First-principles data

Cs2NaYCl6 (P4/mmm), P4/mmm order with 67% unlike pairs; r2SCAN; volume per atom: 31.1 Å³ per atom; vs measured: Cs2NaYCl6 (Fm-3m): volume = 30.97 Å³/atom (diffraction)
NbO6Pb2Sn (P4/mmm); MACE-MPA-0 (machine-learned potential) (remark: without LO-TO splitting); highest-frequency Γ mode without LO–TO splitting: 587 1/cm
WSe3 (P-421m), -1.6% biaxial strain in the (001) plane; PBE+D3(BJ); relative change in the (001) interplanar spacing: 0.585 %
Fe3Ge (Pm-3m); revTPSS; total magnetic moment per atom: 1.60 μ_B/atom; vs measured: saturation moment per atom = 1.65 μB (cubic)
TaGe2 (I4/mmm), at 3 GPa; r2SCAN; calculated band gap: 0.00 eV; vs measured: TaGe2 (phase not stated) at ambient pressure: band gap = 0 eV (metallic, no gap)
cubic perovskite AlBiO3 (Pm-3m), under 5 GPa pressure; AM05; electron effective mass: 0.19 m0
SbI3, sheet, +1.6% biaxial strain in its plane; PET-OMat-S (machine-learned potential) (remark: without LO-TO splitting); highest-frequency Γ mode without LO–TO splitting: 164 1/cm
Ag3Cu2PdSn2 (Pm); PBE; lattice constant a: 5.066 Å; b: 4.640 Å; lattice parameter c: 5.899 Å; crystal density: 9.515 g/cc; average distance from each atom to its closest neighbor: 2.807 Å; β (conventional cell): 90.66 degrees
rhombohedral Br3CsGe (R3m), -1% biaxial strain parallel to (0001); PBE; energy difference ΔE with respect to the unstrained lattice: 0.402 meV per atom; half-trace of the in-plane stress tensor (compression negative): -0.157 GPa
ordered Al0.5Ga0.5P (P-4m2); PET-OMAD-S (machine-learned potential); volume per atom: 20.3 Å³ per atom
ScInAl2N4 (Aem2); PBE; electron effective mass: 0.29 m0
AgCuZn2 (P4/mmm), +4.5% uniaxial strain along [110]; PBEsol; density of electronic states g(E) within roughly 0.2 eV on either side of the Fermi level: 0.238 states/eV per atom; average Fermi velocity: 12.71 10⁵ m/s; energy difference ΔE with respect to the unstrained lattice: 8.345 meV per atom; applied uniaxial stress (σ > 0 for tension): 3.829 GPa
ordered Ga0.5Al0.5Sb (P3m1); PBE0@PBE; calculated Eg^dir: 1.405 eV
HfNb2O6 (C2), lattice parameters set to HfTi2O6 values; revPBE; calculated band gap: 0.00 eV
bcc W, +2% biaxial strain in (001), no Poisson relaxation; spline MEAM (force field); energy difference ΔE with respect to the unstrained lattice: 27.23 meV per atom; half-trace of the in-plane stress tensor (compression negative): 12.66 GPa
Fe3Mn (Pm-3m); PBE (remark: doubtful); E_f: 0.12 eV per atom